Calculations on Cr3Y2O12 [Fddd] with r2SCAN+U (remark: without LO-TO splitting) yield a highest optical phonon frequency at Γ of 1024 cm⁻¹.

Calculations on the (011) surface of Na2Y2B2TeO10 [P21/c] with r2SCAN+rVV10 yield a γ_surf of 1.09 J/m^2.

Calculations on CrCaBaF7 [P21/c] with r2SCAN+U (remark: the magnetic order is undecided) yield a magnetization M of 0.30 μB/atom.

Calculations on hexagonal Li2O2 [P63/mmc] (temperature: 300) with hybrid DFT (HSE06) yield a lattice thermal conductivity along the most conductive direction at room temperature from the Boltzmann transport equation with HSE06 of 5.25 W m⁻¹ K⁻¹, a κ_L,avg (300 K, isotopically pure, BTE, HSE06) of 5.01 W m⁻¹ K⁻¹, a four-phonon scattering rate normalized to the total rate for heat-carrying phonons at room temperature (BTE at the HSE06 level) of 22.7 %, a MFP below which phonons contribute 50% of κ_lat at room temperature (HSE06, BTE) of 4.2 nm, an a-axis lattice thermal conductivity at room temperature (BTE, HSE06) of 5.25 W m⁻¹ K⁻¹ and a bb component of the lattice thermal conductivity tensor at room temperature (BTE with HSE06 force constants) of 5.25 W m⁻¹ K⁻¹.

Calculations on the (0 2 1) surface plane of Ge5Te6 [C2/m] with r2SCAN+D4 (remark: perhaps lowered by a distortion) yield a γ_surf of 0.32 J/m^2.

With r2SCAN+rVV10, we obtain for HfTeSe [P3m1] a bulk modulus of 31 GPa.

With DFT (r2SCAN), we obtain for Ga2CaGeN4 [I-42m] a magnetization M of 0.00 μB/atom.

Calculations on cubic Mg2Si with hybrid DFT (HSE06) yield a lattice thermal conductivity along the most conductive direction at room temperature from the Boltzmann transport equation with HSE06 of 11.63 W m⁻¹ K⁻¹.

With r2SCAN+U, we obtain for the (0 0 1) surface plane of CrFeY2O6 [P21/c] a γ_surf of 1.56 J/m^2.

With r2SCAN+D4, we obtain for GeS2 [P42/nmc] an enthalpy of formation of -0.37 eV/atom. In the lab, GeS2 (P21/c) shows a formation enthalpy of -125 kJ/mol (at 298 K, by fluorine bomb calorimetry).

Calculations on half-Heusler RuNbSb with hybrid DFT (HSE06) yield a calculated bandgap of 1.00 eV.

Calculations on Nd5AsS5 [C2/m] with linear response in r2SCAN yield an electron-phonon coupling strength from r²SCAN with any correction for spin-orbit interaction of 0.30.

Calculations on V5Ge3 [P63/mcm] with r2SCAN, with independent particles yield a thin-film extinction coefficient (k) at λ = 365 nm of 2.41 and a film n at 365 nm of 2.77.

Calculations on stannite SnCdCu2S4 [I-42m] with hybrid DFT (HSE06) yield a calculated minimum direct band gap of 1.07 eV. In experiments on SnCdCu2S4 (I-42m), the band gap is 1.39 eV (tetragonal).

Calculations on T′-PdLa2O4 [I4/mmm] with DFT (r2SCAN) yield an enthalpy of formation of -2.79 eV/atom.

With DFT (r2SCAN), we obtain for stannite Cu2HgSnSe4 [I-42m] an enthalpy of formation of -0.33 eV/atom.